We ran PBE+U on Ca2FeNi3O8 (Pc) and found that its largest spin moment on one atom is 4.270 μB.

We ran PBE+D3(BJ) on TaHfSe4 (P2/m) (+0.75% shear strain between [010] and [001]) and found that its density of states within about 0.2 eV of the Fermi level is 0.352 states/eV per atom, its energy relative to the unstrained cell is 0.188 meV/atom and its shear stress is 0.405 GPa.

When 8H-SiC (P63mc) (+3% (0001) biaxial strain) is calculated with GFN1-xTB (tight binding), the energy relative to the unstrained cell is 29.44 meV/atom and the mean in-plane stress, positive in tension is 13.25 GPa.

When InN (F-43m) (ε_[111] = +1%, uniaxial) is calculated with PET-OMat-S (machine-learned potential), the volume is 16.2 Å³ per atom. When unstrained InN (P63mc) is measured, the volume is 15.39 Å³/atom (diffraction).

We ran rev-vdW-DF2 on Hf4CN3 (Cmmm) (-0.5% (001) biaxial strain) and found that its density of states within about 0.2 eV of the Fermi level is 0.266 states/eV per atom.

We ran DFT-r2SCAN on CaTiO3 (Pm-3m) (on the lattice of CaSnO3) and found that its computed smallest direct gap is 2.502 eV. When unstrained CaTiO3 (orthorhombic perovskite, Pnma) is measured, the smallest direct gap is 3.5 eV (Gamma-Gamma, approximate).

When zinc-blende AlAs (F-43m) (-3% (001) biaxial strain) is calculated with PET-OMat-S (machine-learned potential), the volume is 22.8 Å³ per atom. In experiments on unstrained AlAs (F-43m), the volume is 22.67 Å³/atom (diffraction).

When MoWTa2Se8 (Pmm2) (+1.2% (010) biaxial strain) is calculated with PBE+D3(BJ), the longest distance from Ta to its first shell of neighbours is 2.596 Å and the strain normal to the (010) plane is -0.522 %.

We ran DFT-r2SCAN on Cd3SSe2 (Cm) and found that its mean electron mass is 0.11 electron masses.

When TiZr2HfSi8 (Amm2) is calculated with DFT-r2SCAN, the volume is 16.0 Å³ per atom.

When AgVTe2 (R-3m) is calculated with DFT (LDA) (remark: not the ground state), the computed band gap is 0.00 eV.

When BiMnS3 (C2/m) is calculated with DFT-r2SCAN, the largest spin moment on one atom is 2.954 μB.